Simulation summary

formula; symmetry; case; theory; remark; result; observed
cubic AlInHg; F-43m, no. 216; -; SevenNet-0 (machine-learned potential); -; "elastic stiffness constant C11 37.19 GPa; elastic stiffness constant C12 44.86 GPa; elastic stiffness constant C44 0.49 GPa"; -
zinc-blende CdTe; -; -; RPBE+D3; doubtful: it includes the strain energy of another functional's geometry; ΔE relative to the WZ phase 0.52 meV/atom; -
chalcopyrite AgAlSe2; I-42d; +3% biaxial strain in the (110) plane, other dimensions held; PBE+D3(BJ); without LO-TO splitting; highest phonon wavenumber at q = 0 (without LO–TO splitting) 340 cm^-1; -
rhombohedral AgNO₃; R3m, no. 160; -; rSCAN; -; cell volume per atom 12.1 Å3/atom; AgNO3 (Pbca): volume 12.97 Å³/atom (diffraction)
triclinic TaLuO₄; P1, no. 1; -; GGA-PBE; -; "hole effective mass m_h* harmonically averaged over directions 2.953 m_e; energy relative to the ordered P2/c structure 68.63 meV/atom"; -
hexagonal WZrC₂; P-6m2, no. 187; -; GGA-PBE; -; lowest Γ-point phonon frequency excluding acoustic modes (imaginary reported as negative) 160.1 cm^-1; -
BaSrGa2As2; Pm; -; GGA-PBEsol; -; heat of formation -0.72 eV atom⁻¹; -
B6AsSb5; Cm; -; MACE-MPA-0 (machine-learned potential); -; heat of formation 0.33 eV atom⁻¹; -
orthorhombic MoIrO₅; Amm2, no. 38; +0.8% (001) biaxial strain; PET-OMat-S (machine-learned potential); -; "energy difference ΔE with respect to the unstrained lattice 2.528 meV/atom; average in-plane stress (σ_xx + σ_yy)/2 (tensile > 0) 3.763 GPa"; -
CuAu-ordered In₀.₅Ga₀.₅Sb; -; under uniaxial strain of +2% in the [110] direction; GGA-PBEsol; -; "a 4.497 Å; unit cell dimension c 6.284 Å; density ρ 5.595 g/cm3; ⟨d_NN⟩ 2.714 Å; shortest Sb nearest-neighbour distance 2.683 Å; maximum distance from Sb to its first-shell neighbors 2.806 Å"; -
2H-WSe₂; P6₃/mmc, no. 194; -; HSE06 hybrid DFT; -; theoretical E_g 1.49 eV; band gap 1.2 eV (n-type)
rock-salt AlN; -; -1.5% (110) biaxial strain; CHGNet 0.3.0 (machine-learned potential); -; "energy difference ΔE with respect to the unstrained lattice 5.834 meV/atom; average in-plane stress (σ_xx + σ_yy)/2 (tensile > 0) -7.792 GPa"; -
SnBiInTe4; -; sheet, +1.5% biaxial strain in its plane; GGA-PBE; -; electron band mass 0.27 m_e; -
wurtzite GaN; -; under uniaxial strain of +1% in the [11-20] direction; PET-OMat-S (machine-learned potential); without LO-TO splitting; highest phonon wavenumber at q = 0 (without LO–TO splitting) 668 cm^-1; unstrained GaN (P63mc): highest zone-centre phonon 692 cm⁻¹ (300 K, inelastic x-ray scattering)
tetragonal Cd₂Cu₂N; P4/mmm, no. 123; at p = 3 GPa; GGA-PBE; -; theoretical E_g 0.00 eV; -
tetragonal PbK₂Br₆; P4/mnc, no. 128; -; LAK; -; heat of formation -1.37 eV atom⁻¹; -
gamma-TaNO; -; +1.6% [001] uniaxial strain, lateral dimensions fixed; GGA-PBEsol; doubtful; hole effective mass m_h* harmonically averaged over directions 1.080 m_e; -
CoPd3Ge2Si2; Pm; -; PET-OMat-S (machine-learned potential); -; "G_H 53.41 GPa; polycrystalline Young's modulus (Hill) 142.2 GPa"; -
InAsS₄; -; nanosheet, biaxially strained in plane by +4%; revPBE; -; "energy difference ΔE with respect to the unstrained lattice 26.59 meV/atom; mean in-plane stress (σ_xx + σ_yy)/2 (negative in compression) 2.473 N/m"; -
orthorhombic PtFeMn; Fmm2, no. 42; cell parameters taken from MnFeNi; GGA-PBE; -; "density of states within about 0.4 eV of the Fermi energy 0.964 states/eV per atom; largest atomic spin magnetic moment 1.635 μ_B"; -
monoclinic TaZrSi₂; P2₁/m, no. 11; -; GGA-PBEsol; -; heat of formation -0.74 eV atom⁻¹; -
rhombohedral ordered SnS₀.₅Se₀.₅; R-3m, no. 166; -; DFT-LDA; -; lowest Γ-point phonon frequency excluding acoustic modes (imaginary reported as negative) -28.08 cm^-1; -
Ca6N2PSb; P4/mmm; on the lattice of Ca6N2PAs; GLLB-SC; -; theoretical E_g 1.85 eV; -
rock-salt RbF; -; -2% (110) biaxial strain; RPBE+D3; doubtful; hole effective mass m_h* harmonically averaged over directions 3.559 m_e; -
tetragonal Mn₂Pt₇Co₃Fe₂; P4mm, no. 99; -; SevenNet-0 (machine-learned potential); -; lowest Γ-point phonon frequency excluding acoustic modes (imaginary reported as negative) 26.95 cm^-1; -
monoclinic Nb₃Ta₂TiN₆; Cm, no. 8; +2.25% shear deformation between [001] and [010]; PET-MAD-S 1.6 (machine-learned potential); -; "energy difference ΔE with respect to the unstrained lattice 2.599 meV/atom; shearing stress 3.393 GPa"; -
VNiCu; Imm2; +3% uniaxial strain along [001]; r2SCAN meta-GGA; -; theoretical E_g 0.00 eV; -
tetragonal Hf₂CaBaO₆; P4/mmm, no. 123; at p = 10 GPa; GGA-PBEsol; -; cell volume per atom 13.1 Å3/atom; -
orthorhombic Ba₂SiO₄; -; at p = 8 GPa; PET-MAD-S 1.6 (machine-learned potential); -; cell volume per atom 14.7 Å3/atom; Ba2SiO4 (Pnma) at ambient pressure: volume 15.84 Å³/atom (diffraction)
tetragonal PbMg₂AsBr₃; P4/mmm, no. 123; -; PBE+D3; doubtful: it includes the strain energy of another functional's geometry; heat of formation -0.98 eV atom⁻¹; -
tetragonal Ag₃Li; I4/mmm, no. 139; +0.5% (001) biaxial strain; GGA-PBE; -; "density of states within about 0.2 eV of the Fermi energy 0.290 states/eV per atom; mean Fermi velocity ⟨v_F⟩ 10.85 10⁵ m/s; energy difference ΔE with respect to the unstrained lattice 0.215 meV/atom; average in-plane stress (σ_xx + σ_yy)/2 (tensile > 0) 0.283 GPa"; -
cubic AlSb; F-43m, no. 216; (111) in-plane biaxial strain of +2.4%, no out-of-plane cell relaxation; GGA-PBEsol; -; "hole effective mass m_h* harmonically averaged over directions 0.151 m_e; energy difference ΔE with respect to the unstrained lattice 13.00 meV/atom; average in-plane stress (σ_xx + σ_yy)/2 (tensile > 0) 2.845 GPa"; unstrained AlSb (zincblende, F-43m): hole mass 0.4 m_e (300 K)